In experiments on TiS3 (P21/m), the optical gap is 1.07 eV (at an unstated temperature, from the photocurrent's spectrum, on interconnected ribbons).
Task: estimate the G0W0 and the Wannier-Mott model, for the lowest exciton, which may be dark or indirect result for TiS3 in P21/m (r2SCAN+rVV10 optimized structure) (remark: with the binding by the Wannier–Mott model).
Answer: calculated Eg,opt 1.03 eV

Measurements on HoNiSb (F-43m) find a band gap of 0.15 eV (thermal activation gap).
Task: estimate the G0W0 and the Wannier-Mott model, for the lowest exciton, which may be dark or indirect result for HoNiSb in F-43m (using the r²SCAN-relaxed structure) (remark: estimated for the indirect exciton, with the direct one at 1.44 eV, and with the binding by the Wannier–Mott model; 4f levels left out).
Answer: calculated Eg,opt 0.54 eV

As measured, Cu3VS4 (P-43m) has a band gap of 1.3 eV (infrared absorption edge).
Task: estimate the G0W0 and the Bethe-Salpeter equation, for the lowest exciton, which may be dark or indirect result for sulvanite Cu3VS4 in P-43m (using the r²SCAN-relaxed structure) (remark: estimated for the indirect exciton, with the direct one at 1.86 eV).
Answer: calculated Eg,opt 1.59 eV

In experiments on GaTe (C2/m), the band gap is 1.65 eV (room-temperature photoluminescence peak).
Q: What does G0W0 and the Wannier-Mott model, for the lowest exciton, which may be dark or indirect give for m-GaTe (r2SCAN+rVV10 optimized structure) (remark: with the binding by the Wannier–Mott model)?
A: The calculated Eg,opt is 1.89 eV.

When CuP2 (P21/c) is measured, the band gap is 1.51 eV (optical absorption edge at room temperature).
Q: What does G0W0 and the Wannier-Mott model, for the lowest exciton, which may be dark or indirect give for CuP2 in P21/c (using the r²SCAN-relaxed structure) (remark: with the binding by the Wannier–Mott model)?
A: The calculated Eg,opt is 1.42 eV.

As measured, TiO2 (P42/mnm) has a band gap of 3.0 eV (rutile, direct).
Q: What does G0W0 and the Bethe-Salpeter equation, for the lowest exciton, which may be dark or indirect give for rutile TiO2 (using the r²SCAN-relaxed structure)?
A: The calculated Eg,opt is 2.98 eV.

Task: estimate the G0W0 and the Bethe-Salpeter equation, for the lowest exciton, which may be dark or indirect result for La2O2Te in I4/mmm (on the r2SCAN structure) (remark: estimated for the indirect exciton, with the direct one at 3.25 eV).
Answer: calculated Eg,opt 2.96 eV

Experiment gives CuInTe2 (I-42d) a band gap of 0.95 eV (chalcopyrite, 298 K).
Q: What does r2SCAN+rVV10 with independent particles and G0W0's gap, where absorption reaches 1 per μm give for chalcopyrite CuInTe2 (r2SCAN+rVV10 optimized structure)?
A: The calculated Eg,opt is 1.00 eV.